Na3TlO2 (Pnma): theory against experiment

Volume: measured: 17.18 Å³/atom (diffraction) | calculated: r²SCAN 17 Å³/atom